Compound, Symmetry, Case, experiment, Functional, Calculated bandgap [eV]
tetragonal BaBiClSr, "P4/mmm, tetragonal", "(110)-oriented surface, film thickness 9.9 Å", -, DFT (r2SCAN), 0.75
hexagonal CSi, "P63/mmc, hexagonal", "(10-10)-oriented surface, film thickness 7.5 Å", "bulk CSi (6H, P63mc): band gap 2.86 eV (298 K, indirect)", DFT (PBEsol), 0.00
hexagonal KMgSb, "P63mc, hexagonal", "(10-10)-oriented surface, film thickness 4.2 Å", -, DFT (PBEsol), 0.89
monoclinic Al4AsPSb2, "Pm, monoclinic", -, -, rSCAN, 0.79
Cu2Ni, -, "(010) film, thickness of about 11 Å, with substitution of the outermost Cu by Ag", -, WC, 0.00
cubic CoGe, "Pm-3m, cubic", "(110)-oriented surface, film thickness 6.1 Å", "bulk CoGe (P213): band gap 0 eV (metallic, no gap)", DFT (PBEsol), 0.00
Ga2O3, -, "(0001) film, thickness of about 9 Å, with substitution of the outermost Ga by Y", -, HSE06@PBE, 2.93
cubic BrClNa6O2, "Fm-3m, cubic", -, -, DFT-LDA, 1.93
monoclinic BaCa2F6, "C2/m, monoclinic", -, -, PBE+D3(BJ), 6.84
orthorhombic GeO4Si, "Cmmm, orthorhombic", "(010)-oriented surface, film thickness 9.2 Å", -, HSE03, 3.59
trigonal Ge3Sn, "P3m1, trigonal", -, -, hybrid DFT (HSE06), 0.00
orthorhombic C2GeSi3, "C2221, orthorhombic", -, -, DFT (PBE), 0.33
trigonal C2PdRb2, "P-3m1, trigonal", "(11-20)-oriented surface, film thickness 10.7 Å", "C2PdRb2 (P-3m1): optical gap 2.77 eV (at the absorption edge's inflection point, at an unstated temperature, by diffuse reflectance, on a powder)", HSE06@PBE, 2.01
tetragonal As2Cu3Pd, "P-4m2, tetragonal", "(001)-oriented surface, film thickness 17.7 Å", -, PW91, 0.00
monoclinic SSe4Te3W4, "Pm, monoclinic", -, -, HSE06@PBE, 1.27
AsBeLi, -, "(100) film, approximately 9 Å thick, indexed in the ordered unit cell, with Ag on the outermost Li sites", -, DFT (PBE), 0.47